Computed values

[PBEsol] rutile hafnium dioxide: formation energy = -3.63 eV per atom; vs observed: HfO2 (P21/c): formation enthalpy -1145 kJ/mol (298 K, Barin thermochemical tables)
[PBE] GaNbTe2 in P-3m1: formation energy = -0.23 eV per atom
[PBE+D3] InAl2Sb3 in Imm2 (remark: doubtful: it includes the strain energy of another functional's geometry): formation energy = -0.14 eV per atom
[PBE+D3(BJ)] In3SSeTe in Cm: formation energy = -0.43 eV per atom
[r2SCAN] BaAl2ZrO6 in P4/mmm (remark: doubtful: it includes the strain energy of another functional's geometry): formation energy = -3.19 eV per atom
[PBEsol] Pt3CoGeSi3 in Pm: formation energy = -0.66 eV per atom
[PBEsol] GeO4Sn in P-4m2: formation energy = -1.51 eV per atom
[PBE+SOC] CSi2Sn5 in P3m1 (remark: doubtful: it includes the strain energy of another functional's geometry): formation energy = 0.64 eV per atom
[PBE] GaNiRuTi in P4mm (remark: doubtful: it includes the strain energy of another functional's geometry): formation energy = -0.51 eV per atom
[PBEsol] Hg3MgTe6Zn2 in P3m1: formation energy = -0.31 eV per atom
[r2SCAN+rVV10] NiCuO4 in Amm2 (remark: doubtful: it includes the strain energy of another functional's geometry): formation energy = -0.45 eV per atom
[PET-MAD-S 1.6 (machine-learned potential)] MoS2, sheet: formation energy = -0.80 eV per atom
[PBEsol] bismuth scandium oxide in R3c: formation energy = -2.46 eV per atom
[vdW-DF2] CaO6SrZr2 in Amm2 (remark: doubtful: it includes the strain energy of another functional's geometry): formation energy = -3.62 eV per atom
[LDA] 4H-zinc(II) sulfide, starting from P63mc structure 1 (remark: doubtful: it includes the strain energy of another functional's geometry): formation energy = -0.89 eV per atom; vs observed: ZnS (phase not stated): formation enthalpy -205.6 kJ/mol (298 K)
[optB88-vdW] La3Pt3Sb4 in I-43d (remark: doubtful: it includes the strain energy of another functional's geometry): formation energy = -1.03 eV per atom
[PET-MAD-S 1.6 (machine-learned potential)] N5Nb3Ru2 in R-3m: formation energy = -0.56 eV per atom
[PBE+D3(BJ)] Se3Sn2Te3Ti in P3m1: formation energy = -0.42 eV per atom
[PBE] GeSi2C3 in P3m1: formation energy = -0.02 eV per atom
[PBE] Al4As3In3P4 in R3m: formation energy = -0.38 eV per atom
[PBEsol] CoFeNiPt in P4/mmm: formation energy = -0.07 eV per atom
[r2SCAN+rVV10] O3SeSn2 in R-3m (remark: doubtful: it includes the strain energy of another functional's geometry): formation energy = -1.38 eV per atom
[MACE-MPA-0 (machine-learned potential)] Ge2Sb2Se2Te3 in Cm: formation energy = -0.13 eV per atom
[WC] L10 FeNi (remark: doubtful: it includes the strain energy of another functional's geometry): formation energy = -0.07 eV per atom